formula; space group; case; method; remark; result; measured
tetragonal ZnSnO2; P4mm; -; LDA; -; orientationally averaged effective hole mass (harmonic average) 0.976 mₑ; -
cubic iron monotelluride; Fm-3m; -; WC; not the ground state; net spin moment 1.39 μ_B/atom; -
trigonal magnesium difluoride; P3121; -; GW (G0W0@PBE); -; calculated direct band gap 11.32 eV; MgF2 (P42/mnm): optical gap 11.8 eV (single crystal)
Sc6GaN7; Immm; -1% biaxial strain in the (001) plane; GGA-PBEsol; -; average volume per atom 10.8 Å3/atom; -
cubic tantalum metal; Im-3m; -; LAK; -; average volume per atom 19.0 Å3/atom; volume 18.06 Å³/atom (diffraction)
hexagonal ScRuB; P-62m; -; PET-MAD-S 1.6 (machine-learned potential); without LO-TO splitting; highest-frequency Γ mode without LO–TO splitting 507 1/cm; -
monoclinic Sn3Ge2Si; Cm; -3.6% [100] uniaxial strain, lateral dimensions fixed; r²SCAN; -; "avg. NN distance rNN 2.504 Å; smallest first-neighbour distance of silicon 2.361 Å; longest Si bond length in the first coordination shell 2.593 Å"; -
trigonal WMoSe2Te2; P3m1; -; r²SCAN+rVV10; doubtful: it includes the strain energy of another functional's geometry; enthalpy of formation -0.41 eV atom⁻¹; -
Mo2SSe3; P3m1; -; LDA; -; calculated direct band gap 1.265 eV; -
trigonal GaBNAs; P3m1; lattice fixed to that of AlBNAs; rev-vdW-DF2; -; "avg. NN distance rNN 2.086 Å; mean Ga-site bond distance (CN = 9) 2.732 Å"; -
monoclinic W2Re2S4TeSe3; Pm; at 2 GPa; LDA; -; calculated band gap 0.00 eV; -
trigonal Be2Cd4Se3Te3; P3m1; -; GGA-PBEsol; -; orientationally averaged effective hole mass (harmonic average) 0.225 mₑ; -